With r2SCAN meta-GGA, we obtain for orthorhombic sodium monophosphide (space group P212121, #19) an average volume per atom of 21.3 Å³/atom. In experiments on it, the volume is 21.60 Å³/atom (diffraction).